Simulation summary

We ran r²SCAN+D3(BJ) on MgGeO3 ilmenite and found that its elastic constant C33 is 320.1 GPa, its elastic constant C44 is 95.73 GPa, its Poisson's ratio (Hill average) is 0.259, its longitudinal speed of sound in a polycrystal is 8.245 km/s, its transverse speed of sound in a polycrystal is 4.702 km/s and its elastic Debye temperature is 732.0 K. Measurements on MgGeO3 (R-3) find a longitudinal speed of sound of 7.97 km/s (ilmenite structure, polycrystal) and a transverse speed of sound of 4.21 km/s (ilmenite structure, polycrystal).
We ran PBE+D3(BJ) on 2H-SnS2 (-1% isotropic strain within the (0001) plane) and found that its strain normal to the (0001) plane is 0.893 %.
We ran revPBE on zinc-blende TiN and found that its density of states within about 0.2 eV of the Fermi level is 0.448 states/eV per atom, its mean Fermi velocity is 4.919 10⁵ m/s, its shear modulus (Hill average) is 78.66 GPa, its Young's modulus (Hill average) is 207.4 GPa and its energy relative to the rocksalt structure is 290.6 meV/atom. Experimentally, TiN (Fm-3m) has a Young's modulus of 350 GPa. Experimentally, TiN (cubic, Fm-3m) has a shear modulus of 192 GPa.
When tetragonal YScAlN3 (space group I4mm, No. 107) is calculated with GGA-PBEsol, the calculated band gap is 0.3 eV.
When trigonal Ga3B5N6P2 (space group P3m1, No. 156) is calculated with DFT-LDA (remark: doubtful: it includes the strain energy of another functional's geometry), the formation energy is 0.2 eV per atom.
We ran PET-MAD-S 1.6 (machine-learned potential) on monoclinic Pd2GeBi (space group Cm, No. 8) (uniaxial [100] strain of -0.5%) and found that its volume is 19 Å³ per atom.
We ran GFN1-xTB (tight binding) on WMoS2Se2 (space group Cm) (+2.4% shear strain between [010] and [001]) (remark: doubtful: it relaxed to a cell whose proportions differ from the given one's by over 8%) and found that its energy relative to the unstrained cell is 2.241 meV/atom and its shear stress is 1.671 GPa.
When trigonal SnGeSSe3 (space group P3m1, No. 156) (uniaxial [1-100] strain of +2%) is calculated with TASK, the calculated band gap is 0.6 eV.
When monoclinic TiSiO4 (space group P2, No. 3) is calculated with optB88-vdW, the volume is 15 Å³ per atom.
We ran GGA-PBEsol on beta-Co and found that its bulk modulus is 239 GPa. In experiments on Co (Fm-3m), the bulk modulus is 187 GPa (fcc).
When rhombohedral In2GaAlS6 (space group R3, No. 146) is calculated with GGA-PBE, the volume is 20 Å³ per atom.
We ran SevenNet-0 (machine-learned potential) on tetragonal Ga4Al2P3Sb3 (space group P-4m2, No. 115) (uniaxial [110] strain of -2.4%) and found that its energy relative to the unstrained cell is 1.925 meV/atom and its uniaxial stress, positive in tension is -0.995 GPa.
When low cristobalite (SiO2) is calculated with GGA-PBE, the lattice constant a is 5.091 Å, the lattice constant c is 7.110 Å, the density is 2.165 g/cm³, the mean distance to the nearest neighbour is 1.625 Å, the shortest distance from Si to its first shell of neighbours is 1.625 Å and the longest distance from Si to its first shell of neighbours is 1.625 Å. In experiments on SiO2 (P41212), a = 4.97, c = 6.93 Å (α-cristobalite, 298 K) and the density is 2.26 g/cm³ (cristobalite, X-ray density, phase in fly ash sintered at 1200 C, X-ray diffraction).
When tetragonal PbSn (space group I-4m2, No. 119) (pressurized to 1 GPa) is calculated with GGA-PBE, the lattice constant a is 6.070 Å, the lattice constant c is 3.281 Å, the density is 8.953 g/cm³, the mean distance to the nearest neighbour is 3.144 Å, the shortest distance from Pb to its first shell of neighbours is 3.144 Å and the longest distance from Pb to its first shell of neighbours is 3.281 Å.
When hexagonal CdS (-2.4% isotropic strain within the (11-20) plane) is calculated with GGA-PBEsol, the volume is 24 Å³ per atom. When unstrained CdS (P63mc) is measured, the volume is 25.12 Å³/atom (diffraction).
We ran DFT-LDA on AlB3N4 (space group R3m) and found that its calculated smallest direct gap is 0.246 eV.
When monoclinic Cu2InAlO4 (space group C2/m, No. 12) (+0.5% isotropic strain within the (010) plane) is calculated with GGA-PBEsol, the longest distance from O to its first shell of neighbours is 2.192 Å and the strain normal to the (010) plane is -0.426 %.
When monoclinic K4P3I3 (space group Cm, No. 8) is calculated with GGA-PBE (remark: doubtful), the mean electron effective mass is 1.42 electron masses.
When monoclinic YBAlN3 (space group P21, No. 4) is calculated with GGA-PBE, the hole mass (harmonic mean over directions) is 1.070 m_e.
When monoclinic Mo3ReS4Se4 (space group Pm, No. 6) (+2.4% isotropic strain within the (001) plane) is calculated with r²SCAN+D3(BJ), the longest distance from Mo to its first shell of neighbours is 2.577 Å and the strain normal to the (001) plane is -1.257 %.
We ran DFT-LDA on Ga2AlBN4 (space group Pm) (-2% biaxial strain in the (001) plane) and found that its energy relative to the unstrained cell is 11.88 meV/atom and its mean in-plane stress, positive in tension is -10.29 GPa.
When monoclinic NaSi (space group C2/c, No. 15) (+2.4% isotropic strain within the (001) plane) is calculated with GGA-PBEsol, the volume is 24 Å³ per atom. When unstrained NaSi (C2/c) is measured, the volume is 24.23 Å³/atom (293 K, diffraction).
We ran rigid-ion Morse (force field) on orthorhombic Co3Al2GeO8 (space group Imm2, No. 44) (uniaxial [100] strain of -0.75%) and found that its energy relative to the unstrained cell is 0.369 meV/atom and its uniaxial stress, positive in tension is -1.623 GPa.
We ran PBE+D3(BJ)+SOC on tetragonal Cu2CdSnS4 (space group I-42m, No. 121) (same cell size and shape as Cu2CdSnSe4) (remark: doubtful: the gap is so narrow that the bands may be crossed or inverted) and found that its calculated smallest direct gap is 0.038 eV. Experiment gives unstrained Cu2CdSnS4 (stannite, I-42m) a band gap of 1.29 eV (direct).
When orthorhombic PbSiGe2 (space group Ima2, No. 46) (Ima2 configuration) is calculated with GGA-PBE (remark: doubtful: it includes the strain energy of another functional's geometry), the energy relative to the P-4m2 order is 9.360 meV/atom.
When Cs2TlFeF6 (space group Fm-3m) is calculated with GGA-PBE, the formation energy is -2.4 eV per atom.
We ran GFN1-xTB (tight binding) on monoclinic ZrMoS4 (space group Cm, No. 8) (remark: doubtful: it relaxed to a cell whose proportions differ from the given one's by over 8%) and found that its lowest optical phonon at the zone centre (negative if imaginary) is 96.84 cm⁻¹.
We ran MACE-MPA-0 (machine-learned potential) on rhombohedral Cr3TiSi4 (space group R3, No. 146) and found that its shear modulus (Hill average) is 83.75 GPa, its Young's modulus (Hill average) is 217.7 GPa, its elastic constant C11 is 281.9 GPa, its elastic constant C12 is 122.3 GPa, its elastic constant C13 is 126.0 GPa and its elastic constant C33 is 324.3 GPa.
When monoclinic La2MnSnO6 (space group C2/m, No. 12) (uniaxial [100] strain of +2%) is calculated with PET-OMat-S (machine-learned potential), the volume is 14 Å³ per atom.
We ran AM05 on orthorhombic SnGePb (space group Imm2, No. 44) (remark: doubtful: it includes the strain energy of another functional's geometry) and found that its formation energy is 0.2 eV per atom.
When trigonal Zr3Mo4CrN8 (space group P3m1, No. 156) (uniaxial [0001] strain of +1.6%) is calculated with GGA-PBEsol (remark: doubtful), the lattice constant a is 2.896 Å, the lattice constant c is 23.01 Å, the density is 8.163 g/cm³, the mean distance to the nearest neighbour is 2.173 Å, the shortest distance from Mo to its first shell of neighbours is 2.155 Å and the longest distance from Mo to its first shell of neighbours is 2.208 Å.
When BaTiO3 (space group Pm-3m) (on the lattice of SrTiO3) is calculated with GGA-PBEsol, the calculated band gap is 1.9 eV. In the lab, unstrained BaTiO3 (Pm-3m) shows a band gap of 3.41 eV (thermal gap from high-temperature equilibrium conductivity (above 600 C), conductivity minimum vs PO2).